Task: estimate the HSE result for Pb2HfGeN4 [Cm].
Answer: computed VBM–CBM gap 2.59 eV

Task: estimate the HSE result for ordered In0.5Ga0.25Al0.25Sb0.5As0.25P0.25 [Cm].
Answer: computed VBM–CBM gap 0.98 eV

Q: What does GGA-PBEsol give for In2Ga4PBi5 [P3m1]?
A: The computed VBM–CBM gap is 0.00 eV.

Measurements on Au2Al (phase not stated) find a band gap of 0 eV (metallic, no gap).
Task: estimate the HISS result for Au2Al [Cmc21].
Answer: computed VBM–CBM gap 0.00 eV

Task: estimate the evGW@r²SCAN result for Cu2GaScTe4 [I-4].
Answer: computed VBM–CBM gap 1.56 eV

Q: What does r²SCAN+D3(BJ) give for Ca3Al3Si2NbO14 [P321]?
A: The computed VBM–CBM gap is 4.47 eV.

Q: What does PBEsol+D3 give for In4Al4NAs7 [R3m]?
A: The computed VBM–CBM gap is 0.00 eV.

Task: estimate the HSEsol result for CsCl-type PdLi.
Answer: computed VBM–CBM gap 0.00 eV

Q: What does GGA-PBEsol give for CrWCu2Al2 [P4mm]?
A: The computed VBM–CBM gap is 0.00 eV.

Q: What does HISS give for NiAuBi3 [P21/m]?
A: The computed VBM–CBM gap is 0.00 eV.

Q: What does PBE0 give for MoBr3 [R-3c] (remark: not the ground state)?
A: The computed VBM–CBM gap is 2.86 eV.

Q: What does DD-RSH-CAM give for ordered Rb0.5K0.5IO3 [Pm]?
A: The computed VBM–CBM gap is 4.50 eV.

Q: What does r²SCAN give for SrCaRhGa [R3m]?
A: The computed VBM–CBM gap is 0.00 eV.

Task: estimate the HSE result for TiSiC2 [R3m] (+1% biaxial strain in the (0001) plane).
Answer: computed VBM–CBM gap 1.81 eV

Q: What does HISS give for ordered Ge0.25Si0.75C [P-4m2]?
A: The computed VBM–CBM gap is 2.74 eV.

Q: What does GGA-PBEsol give for ordered HgS0.25Te0.75 [Cm]?
A: The computed VBM–CBM gap is 0.00 eV.

Task: estimate the rSCAN result for ordered RbBr0.2I0.8 [I4/mmm].
Answer: computed VBM–CBM gap 4.30 eV

Q: What does GGA-PBEsol give for Co5As [Cmmm]?
A: The computed VBM–CBM gap is 0.00 eV.

Q: What does HSE give for ordered CdTe0.75Se0.25 [Amm2]?
A: The computed VBM–CBM gap is 1.37 eV.

Q: What does r²SCAN give for ordered MgS0.25Se0.75 [Pm-3m] (-0.5% [001] uniaxial strain)?
A: The computed VBM–CBM gap is 2.57 eV.

Task: estimate the PBEsol+SOC result for Ba2VO4 [I4/mmm] (+3% biaxial strain in the (100) plane, other dimensions held).
Answer: computed VBM–CBM gap 0.00 eV

Q: What does GGA-PBEsol give for Lu2Ga [I4/mmm]?
A: The computed VBM–CBM gap is 0.00 eV.

Task: estimate the r²SCAN result for SnGe8Pb3 [Pmm2].
Answer: computed VBM–CBM gap 0.00 eV

Q: What does HSE give for V2MoRu [Fm-3m]?
A: The computed VBM–CBM gap is 0.00 eV.

Q: What does r²SCAN give for NbV2 [I41/amd]?
A: The computed VBM–CBM gap is 0.00 eV.

In the lab, unstrained SnS (orthorhombic (GeS-type, Pnma)) shows a band gap of 1.16 eV (single crystal, 20 K, x-polarised optical absorption).
Task: estimate the HSE result for α-SnS [Pnma] (biaxially strained by +2.4% in the (010) plane, cell otherwise fixed).
Answer: computed VBM–CBM gap 1.59 eV

In experiments on unstrained AgCl (rock-salt, Fm-3m), the band gap is 3.2 eV (300 K, indirect).
Q: What does PBEsol+D3 give for rock-salt AgCl [Fm-3m] (-1.6% [111] uniaxial strain)?
A: The computed VBM–CBM gap is 0.70 eV.

Q: What does DD-r²SCANH give for Lu2Hf2O7 [C2/m]?
A: The computed VBM–CBM gap is 7.07 eV.

Q: What does HSEsol+SOC give for ordered In0.125Ga0.875Se0.75S0.25 [P3m1] (+2% [11-20] uniaxial strain)?
A: The computed VBM–CBM gap is 1.46 eV.

Measurements on TiAl (phase not stated) find a band gap of 0 eV (metallic, no gap).
Q: What does HSE12+SOC give for L10 TiAl?
A: The computed VBM–CBM gap is 0.00 eV.

Task: estimate the HSE result for YBiO4 [I41/amd].
Answer: computed VBM–CBM gap 2.55 eV

Task: estimate the HSE result for ordered Mg0.6Hg0.4Se0.6Te0.4 [Cm].
Answer: computed VBM–CBM gap 1.16 eV